Compound; Symmetry; Case; Theory; Result; measured
GeI₄Tl₂; P2₁2₁2; -; r2SCAN+rVV10; energy above competing phases 33 meV/atom; -
ClCsO₃U; P2₁/m; -; r2SCAN+rVV10; volume 22.3 Å³/atom; volume = 22.59 Å³/atom (296 K, diffraction)
AuCa₂ISi; R3m; -; DFT (r2SCAN); volume 27.3 Å³/atom; -
Cu₃S₂TaTe₂; Cmm2; -; DFT (r2SCAN); "density 6.09 g/cm³; energy above competing phases 1 meV/atom; cohesive energy 4.28 eV/atom"; -
F₂OTi; P2/m; -; DFT (r2SCAN); calculated band gap 2.71 eV; F2OTi (cubic, Pm-3m): band gap = 2.97 eV (powder, UV-Vis diffuse reflectance)
AlNbO₉V₂; C2/m; -; DFT (r2SCAN); "electronic permittivity 5.26; lowest optical vibration -146 cm⁻¹; highest vibration at Γ, with the longitudinal shift 1047 cm⁻¹; largest principal refractive index 2.38; largest principal Born charge of V 7.96 e"; -
plumboselite (O₅Pb₃Se); -; -; r2SCAN+rVV10; volume 17.8 Å³/atom; volume = 18.11 Å³/atom (diffraction)
P₂SrZn₂; P3̄m1; carriers: both; a thermal average over PBEsol's bands (fitted to HSE06's); electrons' conductivity mass on HSE06's bands 0.342 mₑ; -
AsTeTi; Immm; -; DFT (r2SCAN); "phonon-limited resistivity at 300 K along the best direction 33.46 μΩ cm; ratio of the highest to the lowest resistivity by direction 2.40; phonon-limited resistivity at 77 K by Ziman's formula in r2SCAN 6.62 μΩ cm; rise of the phonon-limited resistivity with temperature at 300 K in r2SCAN 0.38 % per K; Drude lifetime of the electrons at 300 K in r2SCAN 38.6 fs; plasma energy in r2SCAN 1.57 eV"; -
SrLaIn2As3; P21/m; -; r2SCAN+rVV10; formation energy -1.06 eV/atom; -
S₂TaTl; P6₃/mmc; -; DFT-PBEsol; net magnetic moment 0.00 μB/atom; -
LiSrTa2O6(OH); Ama2; -; HSE06 with spin-orbit coupling; "spin splitting at the conduction edge in HSE06 0.000 meV; band gap with spin-orbit coupling in HSE06 3.86 eV; spin splitting at the valence edge in HSE06 0.000 meV; Rashba coefficient of the conduction edge in HSE06 0.02 eV Å; linear coefficient of the valence edge's spin splitting in HSE06 0.01 eV Å; excess of the least direct gap over the band gap with spin-orbit coupling in HSE06 0.00 eV"; -